cubic CrCu3 [Pm-3m, cubic], lattice parameters set to CrIr3 values by BEEF-vdW => C12 67.43 GPa, C44 51.51 GPa, highest spin moment of any atom 3.664 Bohr magnetons, ν (Hill average) 0.310, longitudinal sound velocity vl (polycrystalline) 4.209 km/s, polycrystalline transverse sound velocity 2.208 km/s
Sr4Zr3O10 [I4/mmm] by RS-DDH => calculated minimum direct energy gap 5.891 eV, median energy of optical transitions 11.03 eV
tetragonal La4Ni6Au2SiGe7 [I-42m, tetragonal], +2% (001) biaxial strain by DFT-PBEsol => calculated bandgap 0.0 eV
MoSeTe [Cm] by DFT (r2SCAN) (remark: doubtful: it includes the strain energy of another functional's geometry) => ΔEf -0.5 eV per atom
In2SSe2 [R3m] by r2SCAN+D3(BJ) => calculated density 5.720 g/cm3, average nearest-neighbor distance ⟨dNN⟩ 2.653 Å, lattice parameter a 3.904 Å, c-axis lattice parameter 27.69 Å, avg. NN distance at the In site (6 neighbors) 2.756 Å
tetragonal Au3Cd [I4/mmm, tetragonal] by BEEF-vdW => cell volume per atom 19 Å3/atom [measured: Au3Cd (P4/mmm): volume 17.46 Å³/atom (diffraction)]
Sc4FePd [P4/mmm], on the lattice of Sc4FeCo by DFT (LDA) => D(E) averaged from about 0.2 eV below to about 0.2 eV above EF 0.910 states/eV per atom
tetragonal Cs2AgPbBr5Cl [I4mm, tetragonal] by PET-OMAD-S (machine-learned potential) => ΔEf -1.2 eV per atom
cubic TiTa4Mo [F-43m, cubic] by PET-OMat-S (machine-learned potential) => longitudinal sound velocity vl (polycrystalline) 4.377 km/s, polycrystalline transverse sound velocity 2.104 km/s, θD from elastic constants 265.9 K
2H-germanium by rSCAN (remark: doubtful: the gap is so narrow that the bands may be crossed or inverted) => calculated bandgap 0.1 eV
monoclinic Ta2NbW8 [C2/m, monoclinic], P = 1.5 GPa by MACE-MPA-0 (machine-learned potential) => cell volume per atom 17 Å3/atom
monoclinic C34H22S4 [C2/m, monoclinic], P = 1 GPa by DFT (LDA) => electron effective mass 1.63 m_e